Simulation summary

## Sr2MgMoO6 (I4/m)
HSE06 results
calculated minimum direct band gap: 3.56 eV
experiment: band gap 2.7 eV (powder, diffuse reflectance)

## ilmenite-type magnesium metastannate
r²SCAN results
calculated minimum direct band gap: 3.74 eV

## Cs$_{2}$Pt (caesium platinide) (#194)
HSEsol results
calculated minimum direct band gap: 2.57 eV
crystallographic density D$_{x}$: 7.09 g/cm³

## Ba2LaO2(AsO4) (Amm2)
HSE06 results
calculated minimum direct band gap: 4.44 eV
crystallographic density D$_{x}$: 5.60 g/cm³
formation energy with respect to competing phases: 111 meV per atom

## Sr2ZnWO6 (P21/c)
HSE06 results
calculated minimum direct band gap: 4.77 eV
calculated band-gap energy (incl. SOC): 4.49 eV

## CaBi$_{2}$IBr$_{3}$ (#11)
HSE06 results
calculated minimum direct band gap: 1.70 eV

## RbPrTa2O7 (P4/mmm)
HSE06 results
remark: 4f levels left out
calculated minimum direct band gap: 4.06 eV

## K$_{2}$HgNiF$_{6}$ (#225)
r²SCAN results
calculated minimum direct band gap: 1.79 eV

## BiTaO$_{4}$ (bismuth orthotantalate) (#88)
HSE06 results
calculated minimum direct band gap: 4.81 eV
crystallographic density D$_{x}$: 9.41 g/cm³
formation energy with respect to competing phases: 79 meV per atom
experiment: BiTaO4 (P-1): band gap 2.77 eV (powder, UV-visible diffuse reflectance); BiTaO4 (phase not stated): density 9.149 g/cm³ (from XRD lattice parameters)

## Lu2TaO4(AsO4) (P2/c)
HSE06 results
calculated minimum direct band gap: 5.76 eV

## Er$_{4}$Sc$_{2}$O$_{9}$ (#12)
HSE06 results
remark: 4f levels left out
calculated minimum direct band gap: 5.58 eV

## HoOI (#129)
HSE06 results
remark: 4f levels left out
calculated minimum direct band gap: 4.64 eV

## Cs2TcBr6 (Fm-3m)
r2SCAN+rVV10 results
calculated minimum direct band gap: 1.92 eV

## RbNaPb2Se3 (P-1)
HSE06 results
calculated minimum direct band gap: 1.73 eV

## WOI$_{3}$ (#136)
r2SCAN+rVV10 results
calculated minimum direct band gap: 0.61 eV

## KMoF$_{4}$ (#4)
HSE06 results
calculated minimum direct band gap: 4.38 eV

## Fe$_{2}$O$_{3}$ (iron sesquioxide) (#44)
PBE results
calculated minimum direct band gap: 1.24 eV
experiment: Fe2O3 (corundum, R-3c): smallest direct gap 2.58 eV (photoelectrochemical spectral response)

## BaIn$_{2}$SnS$_{6}$ (#12)
PBE results
calculated minimum direct band gap: 1.75 eV

## Ag$_{2}$S (silver(I) sulfide) (#63)
HSE06 results
calculated minimum direct band gap: 2.11 eV
experiment: Ag2S (P21/c): band gap 1.1 eV

## Li$_{2}$Ca$_{5}$B$_{2}$N$_{6}$ (#5)
r²SCAN results
calculated minimum direct band gap: 0.60 eV

## ZnBe$_{4}$O$_{5}$ (#33)
HSE06 results
calculated minimum direct band gap: 6.86 eV
crystallographic density D$_{x}$: 3.94 g/cm³
formation energy with respect to competing phases: 41 meV per atom

## C$_{3}$N (#166)
HSE06 results
calculated minimum direct band gap: 2.07 eV

## Li$_{2}$Ag$_{4}$O$_{3}$ (#12)
HSE06 results
calculated minimum direct band gap: 2.10 eV

## NaReO$_{4}$ (sodium rhenate(VII)) (#63)
HSE06 results
calculated minimum direct band gap: 6.12 eV
crystallographic density D$_{x}$: 4.36 g/cm³
experiment: NaReO4 (I41/a): density 5.39 g/cm³

## KTa(AsO$_{4}$)$_{2}$ (#164)
r²SCAN results
calculated minimum direct band gap: 3.77 eV

## IrSBr$_{5}$ (#2)
r2SCAN+rVV10 results
calculated minimum direct band gap: 1.26 eV

## BeIn2At4 (Fddd)
HSE06 results
calculated minimum direct band gap: 2.47 eV

## SrCa(BH4)3F (C2221)
r²SCAN results
calculated minimum direct band gap: 6.01 eV

## KAlH$_{3}$ (#166)
HSE06 results
calculated minimum direct band gap: 4.20 eV

## Sc$_{2}$O$_{2}$(SO$_{4}$) (#81)
PBE0 results
calculated minimum direct band gap: 6.76 eV
crystallographic density D$_{x}$: 3.49 g/cm³
formation energy with respect to competing phases: 84 meV per atom

## MoO$_{2}$Cl$_{2}$ (molybdenum dioxydichloride) (#36)
r2SCAN+rVV10 results
calculated minimum direct band gap: 2.53 eV

## LaSbF$_{6}$ (#8)
PBE0 results
calculated minimum direct band gap: 6.97 eV
crystallographic density D$_{x}$: 5.39 g/cm³